formula	space group	system	experimental value	method	remark	result
tetragonal RuO₂ (ruthenium dioxide)	P4₂/mnm	(001) face, 6.2 Å thick	RuO2 (P42/mnm): work function 4.9 eV	RPBE	-	electron work function 4.26 eV
HfZrO4	Pban	-	-	PET-OMat-S (machine-learned potential)	-	volume per atom 11.4 Å³ per atom
In3Al2PAs4	R3m	(11-20) surface, 8.4 Å film	-	SevenNet-0 (machine-learned potential)	-	γ_surf 0.42 J/m²
wurtzite SiGe (10-10)	-	slab thickness 10.1 Å, H-passivated	-	PBE	doubtful: it includes the strain energy of another functional's geometry	excess energy per unit surface area vs. the bulk and free H₂ molecules 0.206 J/m²
gamma-tungsten trioxide	-	-	a = 7.297, b = 7.528, c = 7.68 Å (monoclinic, powder, P21/n setting, XRD Rietveld refinement, on the paper's own axes)	PBEsol	-	cell parameter a 7.615 Å; lattice parameter b 7.498 Å; c 7.698 Å
tetragonal PbZrSr₂O₆	P4/mbm	-	-	PBE	-	E_f -2.49 eV per atom
anatase hafnium oxide	-	-	HfO2 (monoclinic, P21/c): band gap 6.0 eV (approximate)	HSE06@PBE	-	computed band gap 6.29 eV
NaLiTaNbO6	R3	-	-	r²SCANh	-	computed band gap 5.51 eV
In₂TeSe	-	2D sheet	-	r2SCAN	doubtful	E_vac − E_VBM 5.84 eV
delafossite copper indium oxide (10-10)	R-3m	3.9 Å thick	-	PBE	-	γ_surf 1.14 J/m²
cubic CsAlO₂ (cesium aluminate)	Fd-3m	-	-	PBE	-	direction-averaged optical dielectric constant 3.227; n_∞ (orientational average) 1.796; birefringence (n_e − n_o) 0.000
Ga2TeSe	P63mc	sheet, 3 layers	-	r²SCAN+D3(BJ)	doubtful	E_vac − E_VBM 5.70 eV
trigonal CrAgTe₂	P-3m1	-	-	PBEsol	-	volume per atom 22.8 Å³ per atom
orthorhombic W₂Ta	Fmmm	-	-	MACE-MPA-0 (machine-learned potential)	-	volume per atom 16.8 Å³ per atom
tetragonal ZnSrNF (100)	P4/nmm	5.5 Å thick	-	r2SCAN	doubtful: it includes the strain energy of another functional's geometry	γ_surf 0.89 J/m²
NiCuAl2	P4/mmm	(110) surface, 4.1 Å film	-	r2SCAN	-	electron work function 4.77 eV
orthorhombic Al₂PSb	Pmn2₁	-	-	PW91	-	E_f -0.40 eV per atom
BaZrAl4Ge4	P2/m	-	-	vdW-DF-C09	doubtful: the k-mesh, or the interpolation on it, may be too coarse	mean density of states in a window of roughly ±0.4 eV centred on E_F 0.372 states/eV per atom
rhombohedral Zn₂STe (11-20)	R3m	8.1 Å thick	-	PBEsol	-	conduction band minimum below the vacuum level 3.62 eV
rhombohedral LiAlS₂ (lithium aluminum disulfide)	R3m	(11-20) face, 9.4 Å thick	-	PBEsol	-	γ_surf 0.38 J/m²
tetragonal TiZr₂HfN₄	P4/mmm	-	-	PET-MAD-S 1.6 (machine-learned potential)	-	bulk elastic modulus 223 GPa
delta-WN	P-6m2	(11-20) surface, 5.7 Å film	-	r2SCAN	-	mean density of states in a window of roughly ±0.2 eV centred on E_F 0.226 states/eV per atom
hexagonal Zn₃Sc (0001)	P6₃/mmc	8.8 Å thick	-	PBE	-	γ_surf 1.07 J/m²
cubic TaAlMg₂O₆	Fm-3m	-	-	PBE	-	highest Γ-point phonon frequency of the simulation cell 941.8 cm^-1